Ce2Rh15Si7 (Pm-3m): theory against experiment

Volume. In the lab it is 14.28 Å³/atom (293 K, diffraction). Calculations give 14.4 Å³/atom with DFT (r2SCAN).